Calculated properties

We ran PBEsol on C15 V2Hf (+2% biaxial strain in the (001) plane, other dimensions held) and found that its avg. NN distance rNN is 2.719 Å, its min. V–1NN distance is 2.577 Å and its maximum distance from V to its first-shell neighbors is 2.603 Å. When Al3GaEu (space group No. 119) is calculated with SevenNet-l3i5 (machine-learned potential), the atomic volume is 21 Å³/atom. When NbVLi2O6 (space group No. 225) is calculated with rSCAN, the atomic volume is 11 Å³/atom. When In2GaPAs2 (space group Imm2) is calculated with PET-OMat-S (machine-learned potential), the θD from the mean sound velocity is 271.6 K. We ran PBEsol on AgLiSb2F12 (space group R-3m) (at 10 GPa) and found that its lattice parameter a is 5.227 Å, its c-axis lattice parameter is 29.40 Å, its density is 4.198 g cm⁻³, its avg. NN distance rNN is 1.881 Å, its min. F–1NN distance is 1.831 Å and its maximum distance from F to its first-shell neighbors is 1.886 Å. When wurtzite GaN (-1.5% uniaxial strain along [0001]) is calculated with PBEsol, the lowest zone-centre optic mode frequency (negative when imaginary) is 136.3 cm⁻¹, the direction-averaged optical dielectric constant is 5.800 and the zero-frequency electronic refractive index (directional average) is 2.408. Experimentally, unstrained GaN (P63mc) has an electronic permittivity of 5.3. Experimentally, unstrained GaN (hexagonal, P63mc) has a refractive index of 2.4. We ran PBE on AlGaO3 (space group No. 146) and found that its density is 5.101 g cm⁻³, its avg. NN distance rNN is 1.903 Å, its lattice parameter a is 4.937 Å and its c-axis lattice parameter is 26.78 Å. We ran GFN1-xTB (tight binding) on In8N7As (space group No. 42) and found that its compression modulus is 72 GPa. We ran LAK on Cd2Ge2S3Te (space group No. 47) and found that its computed band gap Eg is 0.0 eV. When In4P3As (space group No. 38) is calculated with PBEsol, the E_form is -0.2 eV atom⁻¹. We ran PBE+D3(BJ) on Sn2LaKO6 (space group No. 123) (remark: doubtful) and found that its directional harmonic mean hole mass ⟨1/mh*⟩⁻¹ is 2.211 m0. When B2 TiZn (space group No. 221) is calculated with r2SCAN, the Hill-averaged shear modulus GH is 55.00 GPa, the VRH-averaged elastic modulus E is 144.0 GPa, the elastic stiffness c11 is 151.0 GPa, the elastic stiffness c12 is 112.9 GPa, the elastic stiffness c44 is 107.9 GPa and the Hill-averaged Poisson ratio is 0.309. We ran PBEsol on ilmenite NaSbO3 (-0.5% biaxial strain in the (0001) plane) and found that its lattice strain perpendicular to the (0001) planes is 0.304 %. When Ni4GeSi3 (space group No. 38) is calculated with GFN1-xTB (tight binding), the atomic volume is 13 Å³/atom. We ran PBEsol on Al10Cu4Ru (space group No. 166) (+1.6% biaxial strain in the (0001) plane) and found that its lattice parameter a is 4.122 Å, its c-axis lattice parameter is 49.58 Å, its density is 4.268 g cm⁻³, its avg. NN distance rNN is 2.489 Å, its min. Cu–1NN distance is 2.475 Å and its maximum distance from Cu to its first-shell neighbors is 2.548 Å. When AlScO3 (space group No. 155) (-1% uniaxial strain along [0001]) is calculated with PET-OMAD-S+D3(BJ) (machine-learned potential), the atomic volume is 10 Å³/atom. As measured, unstrained AlScO3 (Pnma) has a volume of 9.30 Å³/atom (293 K, diffraction). When Ge3TiO8 (space group Immm) (on the lattice of Ge3SiO8) is calculated with PBE (remark: doubtful), the CBM effective mass is 1.33 m0. We ran PBE on α-quartz SiO2 (space group P3221) (+0.8% biaxial strain in the (0001) plane) and found that its lattice strain perpendicular to the (0001) planes is -0.175 %. When Ti2SrSnO6 (space group No. 38) is calculated with PBE, the atomic volume is 13 Å³/atom. We ran PBEsol+D3(BJ) on GaInAsSb (space group No. 25) (+3% biaxial strain in the (001) plane) (remark: without LO-TO splitting) and found that its highest-frequency Γ mode without LO–TO splitting is 223 cm⁻¹. When PbH4 (space group No. 63) is calculated with PBE (remark: doubtful: it includes the strain energy of another functional's geometry), the E_form is 0.2 eV atom⁻¹. We ran PET-MAD-S 1.6 (machine-learned potential) on CsTlTiCl6 (space group P3m1) and found that its Hill-averaged shear modulus GH is 6.36 GPa, its VRH-averaged elastic modulus E is 16.12 GPa, its elastic stiffness c11 is 30.79 GPa, its elastic stiffness c12 is 11.44 GPa, its elastic stiffness c13 is 3.47 GPa and its elastic stiffness c33 is 15.21 GPa. When a nanosheet of W3NbSe8 is calculated with PBE (remark: doubtful: the average over energy may be far from the value at the Fermi level itself, and can even change the other way), the D(E) averaged from about 0.2 eV below to about 0.2 eV above EF is 0.420 states/eV per atom. We ran r2SCAN on ZrCo2Si2 (space group No. 139) (-2.25% uniaxial strain along [110]) (remark: without LO-TO splitting) and found that its highest-frequency Γ mode without LO–TO splitting is 515 cm⁻¹.